Task: estimate the r2SCAN+D3(BJ) result for monoclinic C26H12Br4FeO2S12 (space group C2/c, #15) (-1% biaxial strain in the (001) plane).
Answer: distance from hydrogen to the furthest atom in its first coordination sphere 1.083 Å

Q: What does TM give for tetragonal Zn8Ta (space group I4/mmm, #139)?
A: The average DOS within approximately ±0.2 eV of the Fermi level is 0.289 states/eV per atom.

Task: estimate the TASK result for chalcopyrite CuGaTe2 (space group I-42d) (+3% uniaxial strain along [100], other dimensions held).
Answer: conduction-band effective mass 0.10 m_0

Task: estimate the r2SCAN result for monoclinic Pd2Ba3P4 (space group C2/m, #12).
Answer: cell volume per atom 24.0 Å³ per atom

Q: What does r2SCAN give for monoclinic RuV10 (space group C2/m, #12) (+2% biaxial strain in the (001) plane, other dimensions held) (remark: doubtful)?
A: The ΔE vs. the undeformed cell is 13.77 meV per atom.

Task: estimate the LDA result for SnMo2S4Te2 (space group Cm).
Answer: computed band gap E_g 0.00 eV

In experiments on unstrained ZnV2O6 (C2), the volume is 11.07 Å³/atom (diffraction).
Q: What does r2SCAN give for brannerite-type ZnV2O6 (space group C2/m) (+1.5% biaxial strain in the (010) plane)?
A: The cell volume per atom is 11.2 Å³ per atom.

Q: What does HSE06 give for Rh2Pd2SbAs (space group P4mm) (+2% uniaxial strain along [110], other dimensions held)?
A: The computed band gap E_g is 0.00 eV.

Task: estimate the r2SCAN+D3(BJ) result for SrIn2O4 (space group I4/mmm).
Answer: E_form -2.13 eV per atom

Task: estimate the MGGAC result for SnSi4O9 (space group C2) (at 4.5 GPa) (remark: doubtful).
Answer: hole eff. mass (directional harmonic avg.) 2.408 m_0

Q: What does r2SCAN give for rhombohedral Zn6HgSe7 (space group R3m, #160)?
A: The conduction-band effective mass is 0.10 m_0.

Q: What does GLLB-SC give for C28H30O2S2 (space group P-1) (at 4 GPa)?
A: The hole eff. mass (directional harmonic avg.) is 1.722 m_0.

Task: estimate the mBEEF result for tetragonal RuCaBa2S6 (space group I4/m, #87) (remark: doubtful: it includes the strain energy of another functional's geometry).
Answer: E_form -1.33 eV per atom

Task: estimate the LDA result for rhombohedral In4Ti7 (space group R-3m, #166) (remark: doubtful).
Answer: maximum local spin moment 0.000 Bohr magnetons

Q: What does WC give for orthorhombic ordered Hf0.25Ti0.75O2 (space group C222, #21) (remark: doubtful)?
A: The hole eff. mass (directional harmonic avg.) is 2.481 m_0.

Task: estimate the PBEsol result for MgInCoCl6 (space group P312).
Answer: cell volume per atom 23.7 Å³ per atom